{"formula": "perovskite KMgF3", "sg": "Pm-3m", "xc": "PET-MAD-S 1.6 (machine-learned potential)", "volume [Å³/atom]": 12.6, "experiment": "volume 12.70 Å³/atom (diffraction)"}
{"formula": "rock-salt hafnium nitride", "sg": "Fm-3m", "xc": "MS-PBEl", "volume [Å³/atom]": 11.5, "experiment": "volume 11.53 Å³/atom (diffraction)"}